compound  space group  system  method  remark  calculated band gap [eV]  experimental value
tetragonal NbP (niobium phosphide)  I4₁md, No. 109  uniaxially strained by +3% along [001], zero transverse strain  PBEsol  -  0.00  unstrained NbP (non-centrosymmetric tetragonal, I41md): band gap 0 eV (metallic, no gap)
monoclinic Pt₂Ni₆GeSi₃  Pm, No. 6  -  r2SCAN  -  0.00  -
monoclinic HfSiO₄  P2, No. 3  uniaxial strain ∥ [010]: -0.75%  r2SCAN  -  5.16  unstrained HfSiO4 (amorphous): band gap 6.0 eV
monoclinic Sn₃SiO₈  P2/m, No. 10  pressure: 20 GPa  r2SCAN  -  3.27  -
InS  P-6m2  -  PBE+D3(BJ)  -  0.75  InS (orthorhombic, Pnnm): band gap 2.07 eV (4.2 K)
zinc-blende SiGe  -  -  vdW-DF-cx  -  0.64  Si0.5Ge0.5 (alloy, amorphous): optical gap 1.43 eV (film, hydrogenated a-Si,Ge:H, about 50 at.% Ge, magnetron sputtered, Tauc plot)
monoclinic In₂GaAlSb₄ (indium gallium aluminum antimonide)  Cm, No. 8  -  PBEsol  -  0.00  -
rhombohedral intermetallic BaAg₂Ga  R3̄m, No. 166  +1.5% equibiaxial strain in (0001)  PBE+D4  -  0.00  -
trigonal InGa₃Se₂S₂  P3m1, No. 156  uniaxial strain ∥ [11̄00]: -1.5%  r2SCAN+D4  -  1.61  -
tetragonal intermetallic Ti₂AgCu  P4mm, No. 99  +0.75% equibiaxial strain in (001)  PBEsol  -  0.00  -
YPt2Ga2  I4/mmm  -4.5% biaxial strain in the (110) plane  optB88-vdW  -  0.00  -
fcc CoH  -  -  HSE06  -  0.00  -
hexagonal Zr₃Sn₃N₈ (zirconium tin nitride)  P6̄, No. 174  -  HSE06  -  2.24  -
tetragonal Ba₂BiNbO₆ (barium bismuth niobium oxide)  P4/mmm, No. 123  pressure: 1.5 GPa  LAK  -  0.00  Ba2BiNbO6 (double perovskite, R-3): band gap 2.8 eV (film, 300 K, UV-vis-NIR absorption)
trigonal Ga₂SeS  P3m1, No. 156  P3m1 ordering, 0% unlike pairs  HSE06@PBE  -  1.89  -
hexagonal ScBN₂  P6̄2m, No. 189  with the lattice vectors of GaBN₂  rSCAN  -  0.60  -
spinel ZnCr₂O₄  -  -  LDA+U  not the ground state  2.46  -
monoclinic HfVSe₄ (hafnium vanadium selenide)  Pc, No. 7  -  HSEsol  -  0.00  -
monoclinic Li₂CdSiO₄  C2/m, No. 12  +2.4% equibiaxial strain in (001)  HSE06@PBE  -  4.00  -
monoclinic GeSSe  C2, No. 5  C2 configuration  PBE  -  1.72  -
tetragonal Hf₂GeSiO₈  I4̄, No. 82  -  PBEsol  doubtful  4.51  -
monoclinic W₂Mo₂S₅Te₃  Cm, No. 8  +0.75% equibiaxial strain in (010)  PBE+D3(BJ)  -  0.98  -
Co3NiSi8  I4/mmm  -1% biaxial strain in the (001) plane  PBEsol  -  0.00  -
hexagonal Ge2Sb2Te5  P-3m1  -  GLLB-SC  doubtful: the k-points may have missed a band edge, or a crossing of bands  0.51  optical gap 0.5 eV (hexagonal)
orthorhombic ZrP₂S₆  Fdd2, No. 43  +1.2% equibiaxial strain in (100)  HSE06@PBE  -  3.15  -
Ni  Fm-3m  -  MS2  -  0.00  band gap 0 eV (a metal, no gap)
SeO2  P41212  -  PBE0@PBE  -  4.10  -
trigonal Ba₃ZrPb₂O₉ (barium zirconium lead oxide)  P3̄m1, No. 164  -  PBE0@PBE  -  3.04  -
hexagonal SiSe₂  P6₂22, No. 180  -  HSEsol  -  1.86  SiSe2 (phase not stated): band gap 2.4 eV
orthorhombic Pb₂SnS₃ (lead tin sulfide)  Immm, No. 71  -  LDA  -  0.00  -
Si2GeSn  P3m1  +3% biaxial strain in the (0001) plane, other dimensions held  PBE  -  0.00  -
2H-AlP  -  uniaxial strain ∥ [11̄00]: +3%  HSE06@PBE  -  2.40  unstrained AlP (F-43m): band gap 2.45 eV (300 K)